First-principles data

| compound | symmetry | method | result | expt. |
|---|---|---|---|---|
| Ca$_{2}$CrZrO$_{6}$ | P2$_{1}$/c | HSE | sizes of the largest moments within atomic spheres (Cr) 1.70 μB | - |
| Li3Ni3MnO8 | P-1 | HSE | sizes of the largest moments within atomic spheres (Mn) 2.67 μB; sizes of the largest moments within atomic spheres (Ni) 1.69 μB | - |
| KUO3 | Pm-3m | HSE | sizes of the largest moments within atomic spheres (U) 0.90 μB | ordered moment 0.2 μB (for U, roughly, at a low temperature, by neutron diffraction, on a powder) |
| PbMn$_{3}$Br$_{8}$ | R$\bar{3}$m | HSE | sizes of the largest moments within atomic spheres (Mn) 4.59 μB | - |